crystal  symmetry  case  measured  functional  average volume per atom [Å^3/atom]
CaAg2S2  P-3m1  -  -  DFT-r2SCAN  20.7
TmCo2Ga3  Cmcm  -  -  DFT-r2SCAN  15.2
Na2UTeO7  Imma  -  -  DFT-r2SCAN  13.9
3C-SiC  F-43m  -  volume 10.35 Å³/atom (diffraction)  DFT-HSE06  10.3
aluminum arsenite  Pnma  -  -  PBE0  9.8
Ba3WO6  Fm-3m  -  -  DFT-r2SCAN  17.3
TlEr3Te2  Immm  -  -  r²SCAN+rVV10  28.2
Zn2In2O5  R3m  -  -  DFT-r2SCAN  12.9
Sr5Bi2O2  P4/mmm  -  -  DFT-HSE06  28.9
MnIr2  Cm  -  -  r²SCAN+rVV10  13.9
ZrSn2O6  P42/mnm  -  -  DFT-r2SCAN  12.4
Sn4TeS3  Pm  -  -  optB88-vdW  27.8
pyrochlore cadmium pyrotantalate  -  -  volume 12.71 Å³/atom (diffraction)  DFT-r2SCAN  12.8
Zn3In2Se6  R3  -  -  DFT-r2SCAN  25.7
LiSc4Al3  R-3m  -  -  DFT-r2SCAN  19.6
bismuth disulfide  C2/m  -  -  rev-vdW-DF2  24.0
ScMo2O6  P21/c  -  -  DFT-r2SCAN  11.3
Zn2Ga2Ti2O9  C2/m  without spin polarization  -  r²SCAN+U  11.4
Pd4Cu  I4/mmm  -  -  DFT-r2SCAN  14.3
Dy2Rh12As7  P-3  -  -  DFT-r2SCAN  15.7
Pr2CF2  P-3m1  -  -  r²SCAN+rVV10  17.2
Y5SbTe4  I4/m  -  -  r²SCAN+rVV10  29.1
Rb2CdO2  Pbcn  -  -  DFT-r2SCAN  21.2
CaCr2O4  Pnma  -  volume 10.23 Å³/atom (diffraction)  DFT-r2SCAN  10.2